Computed values

Al3InO6 [R3, #146], tin substitutional on aluminum (site 3 of 3), 1 in 12; DFT-PBEsol; lattice parameter along the a axis: 5.039 Å; c lattice constant: 13.44 Å; average distance from the impurity site to the 6 nearest atoms: 2.077 Å; change in average atomic volume: 3.931 %
CdZn3K4O6 [P1, #1]; PBE+D3(BJ); hole conductivity effective mass (directional harmonic mean): 0.705 m_0; mixing enthalpy with respect to P21/c K2Cd2O3 and P21/c K2Zn2O3: 3.161 meV per atom
NiPtSi2 (010) [Pmc21, #26], 5.8 Å film; DFT-PBEsol; average nearest-neighbor distance: 2.299 Å; film thickness (nucleus to nucleus): 4.505 Å; minimum interatomic distance: 2.274 Å
GaInS2 [R3m, #160]; r2SCAN+rVV10; computed band-gap energy: 1.4 eV
Mg2SiO4 [Fd-3m, #227], silver substitutional on magnesium, 1 in 16; DFT-PBE; lattice parameter along the a axis: 8.193 Å; average distance from the impurity site to the 6 nearest atoms: 2.251 Å; change in average atomic volume: 1.628 %
Sb, (11-20) slab, about 9 Å thick, with Bi for the outermost Sb; DFT-PBE; average nearest-neighbor distance: 2.968 Å; height difference Δz between the highest and lowest atoms: 6.510 Å; substituent–host NN distance in the slab: 2.987 Å
ZrSiO4, (110) slab, about 9 Å thick, with S for the outermost O; DFT-PBEsol; computed smallest valence-to-conduction band gap at the same k-point: 2.243 eV
GaInO3 [Cm, #8], neutral gallium on the indium site (6-fold site), 30-atom cell; DFT-PBEsol; average outward displacement of the defect's nearest neighbors: -0.030 Å; maximum host-atom displacement: 0.272 Å
ZrHfO4 (100) [I-4m2, #119], 6.0 Å film; HSE06@PBE; ionization potential (IP): 7.7 eV
Bi2Te3 [R-3m, #166], 2D sheet, 3 layers; HSE06@PBE; computed smallest valence-to-conduction band gap at the same k-point: 0.721 eV; vs expt.: bulk Bi2Te3 (R-3m): smallest direct gap 0.18 eV
Zr2Hf3N5 [C2/m, #12], neutral vacant nitrogen site (next to 3 Hf and 3 Zr), 30-atom cell, from the pure elements; DFT-r2SCAN (remark: doubtful); formation enthalpy: 3.6 eV
NbTiO4, (100) slab, about 10 Å thick ({110} on the underlying tetragonal axes); DFT-PBEsol; density of states within about 0.2 eV of the Fermi energy: 0.444 states/eV per atom
Hf2ZrTi2N5 [C2/m], neutral N vacancy (next to 3 Hf, 2 Ti and 1 Zr), 30-atom cell, from the pure elements; PET-MAD-S 1.6 (machine-learned potential); formation enthalpy: 3.2 eV
GaPO4 (100) [I-4, #82], 9.9 Å film; SCAN; computed band-gap energy: 3.7 eV; vs expt.: bulk GaPO4 (P3121): band gap 7.1 eV
HfZr [P-6m2], neutral Hf vacancy, 36-atom cell, Hf-rich; optB88-vdW (remark: doubtful: it includes the strain energy of another functional's geometry); formation enthalpy: 2.3 eV
CdSe [Fm-3m], (110) surface, 12.0 Å film; DFT-PBEsol; density of states within about 0.2 eV of the Fermi energy: 0.139 states/eV per atom
CuZrSiP (100) [P4/nmm, #129], 7.1 Å film; DFT-PBEsol; computed band-gap energy: 0.0 eV
In3PAsSb [Imm2, #44]; DFT-PBEsol; formation enthalpy: -0.1 eV/atom
CrB-type NiB (001), 5.9 Å film; DFT-PBEsol; surface energy σ: 2.8 J/m^2
zinc-blende AlAs [F-43m], (110) surface, 4.1 Å film; PBEsol+D3; computed smallest valence-to-conduction band gap at the same k-point: 2.117 eV; vs expt.: bulk AlAs (zincblende, F-43m): smallest direct gap 3.02 eV (300 K, earlier measurement quoted from literature)
PtSeTe [P3m1, #156]; rev-vdW-DF2; density of states within about 0.2 eV of the Fermi energy: 0.344 states/eV per atom; average v_F: 5.105 10⁵ m/s
In2BAs3 (11-20) [P3m1, #156], 8.1 Å film; DFT-PBE; surface energy σ: 0.1 J/m^2
TiZrSe4 [P2/m, #10]; PBE+D3(BJ); average interlayer spacing: 5.911 Å
Ag2LiGe [Fm-3m, #225]; DFT-PBE; volume: 17 Å^3/atom; vs expt.: volume 15.82 Å³/atom (diffraction)